Computed values

| Compound | Symmetry | System | Functional | Result | experimental value |
|---|---|---|---|---|---|
| trigonal zinc silicon nitride | P3m1 | - | PBEsol | lattice parameter along the a axis 3.041 Å; cell parameter along the c axis 5.206 Å; mass density 4.839 g/cm^3; mean NN distance 1.779 Å; d_min(Zn–first shell) 1.937 Å; longest Zn bond length in the first coordination shell 2.080 Å | - |
| L12 scandium trialuminide | Pm-3m | at 10 GPa | PBEsol | lattice parameter along the a axis 3.952 Å; mass density 3.388 g/cm^3; mean NN distance 2.794 Å; d_min(Al–first shell) 2.794 Å; longest Al bond length in the first coordination shell 2.794 Å; volume change -8.662 % | ScAl3 (L12 ordered cubic, Pm-3m) at ambient pressure: a = 4.103 Å (300 K); ScAl3 (Pm-3m) at ambient pressure: density = 3.032 g/cm³ (X-ray density) |
| trigonal RuRh | P-3m1 | - | PBEsol | lattice parameter along the a axis 2.692 Å; cell parameter along the c axis 8.559 Å; mass density 12.61 g/cm^3; mean NN distance 2.612 Å | - |
| 3R-silver indium oxide | - | +0.5% biaxial strain in the (0001) plane | PBEsol | lattice parameter along the a axis 3.291 Å; cell parameter along the c axis 18.78 Å; mass density 7.203 g/cm^3; mean NN distance 2.093 Å; d_min(Ag–first shell) 2.065 Å; longest Ag bond length in the first coordination shell 2.065 Å | unstrained AgInO2 (R-3m): a = 3.277, c = 18.878 Å (diffraction) |
| indium monophosphide | - | - | PBEsol | lattice parameter along the a axis 5.879 Å; mass density 4.766 g/cm^3; mean NN distance 2.546 Å; d_min(In–first shell) 2.546 Å; longest In bond length in the first coordination shell 2.546 Å | a = 5.867 Å (zincblende, 298 K), density = 4.787 g/cm³ (300 K) |
| Zr2Si | I4/mcm | - | PBEsol | lattice parameter along the a axis 6.555 Å; cell parameter along the c axis 5.265 Å; mass density 6.183 g/cm^3; mean NN distance 2.744 Å | a = 6.612, c = 5.294 Å (CuAl2 type (C16), X-ray diffraction), density = 5.99 g/cm³ |
| C15 HfW2 | Fd-3m | -0.5% uniaxial strain along [111] | PBEsol | lattice parameter along the a axis 7.537 Å; mass density 16.95 g/cm^3; mean NN distance 2.811 Å; d_min(Hf–first shell) 3.116 Å; longest Hf bond length in the first coordination shell 3.268 Å; strain averaged over the two transverse directions 0.152 % | unstrained HfW2 (Cu2Mg type, Fd-3m): density = 17.03 g/cm³; unstrained HfW2 (MgCu2 type, Fd-3m): a = 7.594 Å |
| zinc-blende ZnS | F-43m | at 6 GPa | PBEsol | lattice parameter along the a axis 5.237 Å; mass density 4.506 g/cm^3; mean NN distance 2.268 Å; d_min(Zn–first shell) 2.268 Å; longest Zn bond length in the first coordination shell 2.268 Å; volume change -6.252 % | ZnS (sphalerite (zinc blende), F-43m) at ambient pressure: a = 5.409 Å; ZnS (zinc blende, F-43m) at ambient pressure: density = 4.1 g/cm³ (average for mineral) |
| rock salt scandium monophosphide | - | - | PBEsol | lattice parameter along the a axis 5.248 Å; mass density 3.490 g/cm^3; mean NN distance 2.624 Å; mean bond length at the P site for 6-fold coordination 2.624 Å | a = 5.312 Å (X-ray diffraction), density = 3.365 g/cm³ (NaCl type, powder, x-ray density) |
| trigonal ordered In0.5Al0.5P | P3m1 | - | PBEsol | lattice parameter along the a axis 3.999 Å; cell parameter along the c axis 6.587 Å; mass density 3.708 g/cm^3; mean NN distance 2.412 Å; d_min(In–first shell) 2.499 Å; longest In bond length in the first coordination shell 2.549 Å | - |
| T2-MgAl2C2 | - | - | PBEsol | lattice parameter along the a axis 3.376 Å; cell parameter along the c axis 5.771 Å; mass density 2.982 g/cm^3; mean NN distance 2.102 Å; d_min(Al–first shell) 2.004 Å; longest Al bond length in the first coordination shell 2.198 Å | a = 3.368 Å |
| trigonal GaAl2As3 | P3m1 | - | PBEsol | lattice parameter along the a axis 4.014 Å; cell parameter along the c axis 9.829 Å; mass density 4.218 g/cm^3; mean NN distance 2.457 Å | - |